Simulation summary

Task: estimate the GGA-PBE result for AuInO2 (P3m1).
Answer: atomic volume 17.8 A^3/atom

Q: What does GGA-PBEsol give for Zn2Ca3SrN4 (Amm2, #38) ((001) in-plane biaxial strain of +0.75%)?
A: The atomic volume is 16.7 A^3/atom.

Q: What does GGA-PBEsol give for MoNbO5 (I4mm, #107)?
A: The atomic volume is 18.0 A^3/atom.

Q: What does PET-MAD-S 1.6 (machine-learned potential) give for SiGe2Sb4 (P2_1/m, #11)?
A: The atomic volume is 33.4 A^3/atom.

Task: estimate the PBE+D3(BJ) result for Al2ScN3 (P-3m1, #164).
Answer: atomic volume 11.0 A^3/atom

Q: What does GFN1-xTB (tight binding) give for Pt ((001) in-plane biaxial strain of -1.5%)?
A: The atomic volume is 17.3 A^3/atom.
Experimentally, unstrained Pt (Fm-3m) has a volume of 15.08 Å³/atom (diffraction).

Task: estimate the SevenNet-l3i5 (machine-learned potential) result for ZrHfO4 (P2_1, #4) ((010) in-plane biaxial strain of +1.2%).
Answer: atomic volume 12.1 A^3/atom

Task: estimate the GGA-PBE result for ZrSi5N8 (Pm).
Answer: atomic volume 11.7 A^3/atom

Task: estimate the r²SCAN result for Hf2CN (P4/mmm).
Answer: atomic volume 11.9 A^3/atom

Task: estimate the PET-OMAD-S (machine-learned potential) result for MgGaAlO4 (Imma) (+1.5% biaxial strain in the (001) plane).
Answer: atomic volume 10.1 A^3/atom

Q: What does r²SCAN give for Nb5HfN6 (C2/m, #12) (uniaxially strained by -3.6% along [100])?
A: The atomic volume is 10.8 A^3/atom.

Q: What does MACE-MPA-0 (machine-learned potential) give for MnP-type NiSi (Pnma, #62)?
A: The atomic volume is 12.1 A^3/atom.
When it is measured, the volume is 12.09 Å³/atom (diffraction).